First-principles data

formula & space group & system & experiment & method & remark & result \\
\hline
tephroite (manganese(II) orthosilicate) & - & - & ordered moment = 2.56 μB (tephroite, single crystal, for Mn, 20 K, M1 site, antiferromagnetic component, in applied magnetic field, polarized neutron diffraction) & r2SCANh & - & largest atomic magnetic moment 4.25 Bohr magnetons; magnetic polarization J 0.00 T; E(lowest non-FM order) − E(FM) -28 meV per magnetic atom \\
SrBiFeTiO₆ & R3, No. 146 & (11-20)-oriented surface & - & r2SCAN+U+rVV10 & a learned potential puts a cut that couldn't be used 0.14 J/m² lower & semilocal EA 3.89 eV; ionisation energy I at the semilocal level 6.58 eV \\
Sc3CoC4 & Immm & - & - & r2SCAN+rVV10 & - & shear modulus G 134 GPa; elastic modulus 325 GPa \\
CaLa2Sb2 & P4/mbm & - & - & r2SCAN+rVV10 & - & net magnetic moment μ 0.0 μ_B/atom \\
lanthanum palladium germanide (La₃Pd₇Ge₄) & C2/m, No. 12 & - & - & r2SCAN & - & ΔHf -0.8 eV atom⁻¹ \\
intermetallic MnFeCo₂ & P4/mmm, No. 123 & Ta at infinite dilution & - & r2SCAN & - & solution enthalpy ΔH_sol of tantalum -0.78 eV; dissolution energy of tantalum at saturation -0.09 eV; Ta-induced volume change per dopant atom 7.5 Å^3 \\
manganese nitride (Mn₃N) & P6₃22, No. 182 & - & - & r2SCAN & - & volume 12 Å³ per atom \\
platinum(IV) sulfide (PtS₂) & P-3m1, No. 164 & - & - & HSE06 & - & volume 24 Å³ per atom \\
intermetallic PtAu₃Ga₈ & Pm-3m, No. 221 & (110)-oriented surface & - & the study of adsorption in HSE06 (starting from r2SCAN's structures) & on one of two sides that nearly tie & HSE06 adsorption energy of H -0.032 eV; HSE06-calculated ΔE_H* − ΔE_CO* 0.90 eV \\
Ce₃GeTe₂ & C2/m, No. 12 & - & - & r2SCAN+rVV10 & - & volume 32 Å³ per atom \\
barium lanthanum copper selenide (BaLaCuSe₃) & Pnma, No. 62 & - & - & r2SCAN+rVV10 & - & crystal density 5.76 g/cm³; energy above the convex hull of competing phases -45 meV atom⁻¹; cohesive energy 4.98 eV atom⁻¹ \\
FeSbTe & P2₁/c, No. 14 & - & - & r2SCAN & - & bulk modulus B 71 GPa \\
half-Heusler ZrIrSb & - & - & smallest direct gap = 1.9 eV (powder, diffuse reflectance) & r2SCAN & - & calculated minimum vertical gap between the valence and conduction bands 2.05 eV \\
Sb₈S₃ & R-3m, No. 166 & - & - & r2SCAN+rVV10 & - & bulk modulus B 38 GPa \\
D023 ZrAl3 & I4/mmm & (114) surface, slab: large & - & r2SCAN & - & CH₃ adsorption energy using the regularized-restored SCAN (r²SCAN) functional 0.20 eV \\
sulvanite-type copper tantalum telluride & - & (100)-oriented surface & - & the study of adsorption in HSE06 (starting from r2SCAN+rVV10's structures) & - & ΔE_ads(CO) at the HSE06 level -1.16 eV \\